DFT results

Compound  Space group  Case  Method  Result  experiment
CaHfFe4  P-6m2  spins ferromagnetic  GGA-PBE  density of states within about 0.4 eV of the Fermi level 0.949 states/eV per atom; largest spin moment on one atom 2.086 μB  -
SnSiAs<sub>2</sub>  P3m1  -  LAK  volume 28 Å³/atom  -
SnGe<sub>5</sub>Si<sub>2</sub>  R3m  -  GFN1-xTB (tight binding)  density of states within about 0.2 eV of the Fermi level 0.052 states/eV per atom  -
As<sub>2</sub>ScB<sub>3</sub>N<sub>6</sub>  P3m1  -  PBE+D3(BJ)  density of states within about 0.4 eV of the Fermi level 0.251 states/eV per atom  -
MgBi<sub>2</sub>TiO<sub>6</sub>  R-3  -  r²SCAN  calculated band gap 2.9 eV  -
Li<sub>2</sub>RhScO<sub>4</sub>  P-3m1  -  LAK  volume 12 Å³/atom  -
CdRuPBi  R3m  -  PET-OMAD-S (machine-learned potential)  volume 21 Å³/atom  -
IrNiSi2  Pmn21  +3% biaxial strain in the (001) plane, other dimensions held  GGA-PBEsol  density of states within about 0.2 eV of the Fermi level 0.186 states/eV per atom; energy relative to the unstrained cell 33.29 meV/atom; mean in-plane stress, positive in tension 12.72 GPa  -
Cu<sub>2</sub>CoMn<sub>3</sub>O<sub>8</sub>  P2/c  -  PBE+U  lattice constant a 5.959 Å; lattice constant b 6.016 Å; lattice constant c 10.28 Å; β of the conventional cell 125.2 °  -
TiGeO<sub>4</sub>  Cmmm  lattice parameters set to SnGeO<sub>4</sub> values  GGA-PBE  lowest optical phonon at the zone centre (negative if imaginary) -168.5 cm⁻¹  -
IrSb<sub>3</sub>  Im-3  uniaxially strained by -1.6% along [111]  AM05  volume 25 Å³/atom  unstrained IrSb3 (Im-3): volume 24.73 Å³/atom (diffraction)
ZrS<sub>2</sub>  P4<sub>2</sub>/nmc  -  GFN1-xTB (tight binding)  volume 21 Å³/atom  -